| crystal | symmetry | system | theory | remark | volume [Å³ per atom] | experiment |
|---|---|---|---|---|---|---|
| tetragonal Ga4NPAs2 | I-42m, tetragonal | - | DFT-r2SCAN | - | 19 | - |
| orthorhombic Cu3Mo4 | Fmmm, orthorhombic | - | DFT-r2SCAN | - | 14 | - |
| hexagonal ScI3 | P63/m, hexagonal | initialized in the P63 phase | rVV10 | - | 41 | - |
| triclinic Cr10WRe | P-1, triclinic | - | HSEsol | - | 12 | - |
| TlCrO2Cl2 | Pmm2 | spins alternating (100) planes | rVV10 | - | 19 | - |
| rhombohedral Cd3HgSe2Te2 | R3m, rhombohedral | - | Stillinger-Weber (force field) | - | 31 | - |
| trigonal Cu2CdBaP2 | P-3m1, trigonal | - | SevenNet-0 (machine-learned potential) | - | 20 | - |
| monoclinic ScY5Sb6 | C2/m, monoclinic | - | DFT-r2SCAN | - | 29 | - |
| Ba2Si3O8 | P21 | - | DFT-r2SCAN | - | 16 | volume = 15.67 Å³/atom (diffraction) |
| hexagonal ZnCdMgS3 | P63mc, hexagonal | - | DFT-HSE06 | - | 23 | - |
| cubic RhLuNaSb | F-43m, cubic | - | PET-MAD-S 1.6 (machine-learned potential) | - | 19 | - |
| orthorhombic Cr2MoGe | Ama2, orthorhombic | under 9 GPa | DFT-PBEsol | - | 12 | - |
| SrZrSe3 | Pnma | - | DFT-PBEsol | - | 25 | - |
| monoclinic Zn2Ag3CuSr4 | Cm, monoclinic | biaxial ε∥ = -1%, (001) plane | DFT-r2SCAN | - | 26 | - |
| trigonal Ti2TaSiC4 | P3m1, trigonal | - | DFT-PBEsol | - | 12 | - |
| rhombohedral Zn3Mg4O7 | R-3m, rhombohedral | 14% unlike-species pairs, R-3m ordering | DFT-PBEsol | - | 10 | - |
| monoclinic SnCd2GeP2As2 | C2, monoclinic | - | DFT-PBEsol | - | 25 | - |
| rhombohedral AlIn4N4As | R3m, rhombohedral | under uniaxial strain of +1.2% in the [0001] direction | DFT-PBEsol | - | 16 | - |
| orthorhombic InPd4Ni | Cmmm, orthorhombic | under 6 GPa | HISS | doubtful: it relaxed to a cell whose proportions differ from the given one's by over 8% | 15 | - |
| tetragonal Au3Cr | I4/mmm, tetragonal | - | DFT (LDA) | - | 16 | - |
| tetragonal Al4CoAg5 | P4/mmm, tetragonal | - | PET-OMat-S (machine-learned potential) | - | 16 | - |
| monoclinic ZrHfSi4C6 | Cm, monoclinic | - | SG4 | - | 12 | - |
| tetragonal Ni3FeY4 | I4/mmm, tetragonal | - | DFT-PBEsol | - | 18 | - |
| tetragonal UAg2O4 | I4/mmm, tetragonal | - | DFT-PBEsol | - | 15 | - |